At the SevenNet-0 (machine-learned potential) level, B2 AgLi shows an atomic volume of 16.1 Å^3/atom. When it is measured, the volume is 15.90 Å³/atom (diffraction).
According to r²SCAN, tetragonal ScLi [P4/nmm, no. 129] (m/n superlattice, m = 2, n = 2) has an atomic volume of 23.2 Å^3/atom.
According to GGA-PBEsol, monoclinic ZnCd3S2Se2 [Pm, no. 6] has a heat of formation of -0.61 eV/atom.
At the PET-MAD-S 1.6 (machine-learned potential) level, CuAuAgIn [P4/mmm] (1 + 1 superlattice) shows a heat of formation of -0.03 eV/atom.
At the PBE+D3(BJ) level, a 2D form of SbNbC2 (two monolayers stacked with a 180° twist, antimony above antimony) (remark: doubtful) shows an E_vac − E_VBM of 5.62 eV.
At the GGA-PBEsol level, trigonal SnTa2SiC4 [P3m1, no. 156] (m/n superlattice, m = 2, n = 2) shows an electronic DOS in a window of about ±0.4 eV centered on the Fermi energy of 0.324 states/eV per atom.
At the GGA-PBE level, trigonal ordered Al0.5Ga0.5N [P-3m1, no. 164] (m/n superlattice, m = 4, n = 4) shows a ρ of 4.772 g/cm^3, an average nearest-neighbor distance of 1.915 Å, a lattice parameter a of 3.316 Å, a cell parameter along the c axis of 18.23 Å, a mean interatomic distance between aluminum and its 5 nearest neighbouring atoms of 2.001 Å and a mean interatomic distance between gallium and its 5 nearest neighbouring atoms of 2.120 Å.
At the DFT-LDA level, a 2D form of SiSSe (two monolayers stacked with a 180° twist, selenium above selenium) (remark: doubtful) shows an electron affinity (EA) of 5.73 eV.
According to WC, orthorhombic CdZnSeTe [Pmm2, no. 25] (m/n superlattice, m = 1, n = 1) has a hole eff. mass (directional harmonic avg.) of 0.138 m_e.
According to B3PW91, alpha-tin(II) sulfide has a calculated bandgap energy of 1.72 eV. Measurements on it find a band gap of 1.09 eV (orthorhombic, 300 K, direct).
According to MACE-MPA-0 (machine-learned potential), monoclinic Al2GaIn3Sb3As3 [Pm, no. 6] (m/n superlattice, m = 2, n = 2) has an atomic volume of 29.5 Å^3/atom.
At the rev-vdW-DF2 level, a 2D form of zirconium ditelluride (ZrTe2) (two monolayers stacked with a 180° twist, tellurium above tellurium) shows an electronic DOS in a window of about ±0.2 eV centered on the Fermi energy of 0.301 states/eV per atom.
According to GGA-PBE, triclinic NbTaY2O8 [P1, no. 1] (m/n superlattice, m = 1, n = 1) has an electron effective mass of 1.80 m_e.
According to PET-MAD-S 1.6 (machine-learned potential), tetragonal ZnBaNF [P4/nmm, no. 129] has a heat of formation of -1.75 eV/atom.
At the GGA-PBEsol level, monoclinic Pb4TeSSe2 [P21/m, no. 11] (m/n superlattice, m = 2, n = 2) (remark: doubtful: the gap is so narrow that the bands may be inverted) shows an electron effective mass of 0.11 m_e.
At the rSCAN level, orthorhombic AlYSi [Cmcm, no. 63] shows an electronic DOS in a window of about ±0.4 eV centered on the Fermi energy of 0.275 states/eV per atom.